First-principles data

According to r²SCAN, Rb2CuCl4 in Cmce has a bulk modulus of 18 GPa.
According to r²SCAN, B1 LiBr has a bulk modulus of 30 GPa. In experiments on it, the bulk modulus is 24.7 GPa.
According to rev-vdW-DF2, rock-salt TiC in Fm-3m has a bulk modulus of 259 GPa. Experimentally, it has a bulk modulus of 242 GPa (NaCl structure, from elastic constants).
At the MS2 level, Ti2InC MAX phase shows a bulk modulus of 141 GPa. When Ti2InC (P63/mmc) is measured, the bulk modulus is 148 GPa (211 MAX phase, hexagonal, powder, 300 K, high-pressure synchrotron XRD in DAC).
At the PBEsol level, YLF (LiYF4) shows a bulk modulus of 84 GPa. In the lab, it shows a bulk modulus of 81 GPa (Voigt average of ultrasonic elastic constants).
According to HSEsol, chalcopyrite ZnSnAs2 has a bulk modulus of 66 GPa.
At the r2SCAN+rVV10 level, GdPdBi in F-43m shows a bulk modulus of 88 GPa.
According to r2SCANh, scandium fluoride (ScF3) in Pm-3m, No. 221 has a bulk modulus of 100 GPa. Measurements on it find a bulk modulus of 60 GPa (powder, high-pressure diffraction in silicone oil).
At the revPBE+D3 level, barite (BaSO4) shows a bulk modulus of 52 GPa. In experiments on it, the bulk modulus is 54.5 GPa (barite, adiabatic).
At the BLYP level, half-Heusler ZrCoSb in F-43m shows a bulk modulus of 119 GPa. When it is measured, the bulk modulus is 135 GPa.
According to r2SCAN+D3, chalcopyrite-type ZnSiP2 has a bulk modulus of 97 GPa. As measured, ZnSiP2 (I-42d) has a bulk modulus of 97.5 GPa (powder).
At the r2SCANh level, ytterbium telluride (YbTe) in Fm-3m, No. 225 shows a bulk modulus of 41 GPa. In the lab, YbTe (Fm-3m) shows a bulk modulus of 46 GPa.